At the DFT-PBEsol level, LaAgSb2 (space group P4/nmm) (-2.4% biaxial strain in the (100) plane) (remark: doubtful) shows a density of states within about 0.2 eV of the Fermi level of 0.301 states/eV per atom and an energy relative to the unstrained cell of 11.46 meV/atom.
According to DFT-PBEsol, Y3CdAlS7 (space group P6_3, hexagonal) ((0001)-plane biaxial strain: +0.75%) has an energy relative to the unstrained cell of 0.575 meV/atom and a mean in-plane stress, positive in tension of 0.686 GPa.
According to DFT-r2SCAN, CsCl-type LiAu (space group Pm-3m, cubic) ((111)-plane biaxial strain: +3%) (remark: doubtful) has an energy relative to the unstrained cell of 7.045 meV/atom.
According to DFT-PBEsol, GeSiO4 (space group P21) (+2.25% shear strain between [001] and [010]) has a calculated band gap of 3.97 eV.
According to GW (G0W0 from PBEsol), PbAl2ZrO6 (space group P4/mmm) has a calculated smallest direct gap of 4.038 eV.
According to PET-OMat-S (machine-learned potential), Li4SrSe2I2 (space group P4/mmm, tetragonal) has a lowest optical phonon at the zone centre (negative if imaginary) of 24.15 cm⁻¹.
According to DFT-PBE, InGaN2 (space group Cm) (+3% uniaxial strain along [100], other dimensions held) has a calculated band gap of 0.15 eV. Measurements on In0.5Ga0.5N (alloy, wurtzite, P63mc) find a band gap of 1.75 eV (film, 295 K, optical absorption).
According to DFT-PBE, CuCo2Ni (space group Pmm2, orthorhombic) (sheared by +3.38% between the [100] and [001] axes) has a net magnetic moment of 1.02 μB/atom.
According to DFT-PBE, OsAgS3 (space group R3c, rhombohedral) ((0001)-plane biaxial strain: +1%) has a strain normal to the (0001) plane of -1.810 %.
At the DFT-PBEsol level, Sc4Mn7Al (space group P-3m1, trigonal) (under uniaxial strain of -1% in the [11-20] direction) shows a density of states within about 0.4 eV of the Fermi level of 1.110 states/eV per atom, an energy relative to the unstrained cell of 0.652 meV/atom and a uniaxial stress, positive in tension of -1.514 GPa.
At the optB88-vdW level, PbSi3 (space group Fmm2, orthorhombic) (remark: doubtful) shows a density of states within about 0.2 eV of the Fermi level of 0.069 states/eV per atom.
According to SevenNet-l3i5 (machine-learned potential), La2PbSnO6 (space group R-3, rhombohedral) has a volume of 16.6 Å³/atom.
According to SevenNet-l3i5 (machine-learned potential), RuCuAl2 (space group Cmmm, orthorhombic) has a lowest optical phonon at the zone centre (negative if imaginary) of 60.14 cm⁻¹.
According to DFT-r2SCAN, Cu6SeS5 (space group Cm) (-2.4% biaxial strain in the (010) plane, other dimensions held) (remark: doubtful) has an energy relative to the unstrained cell of 13.18 meV/atom.
According to SCAN, rocksalt ZrC has a density of states within about 0.2 eV of the Fermi level of 0.132 states/eV per atom.
According to DFT-PBEsol, MgLiSn (space group F-43m, cubic) (remark: without LO-TO splitting) has a highest zone-center phonon frequency of 390 cm-1.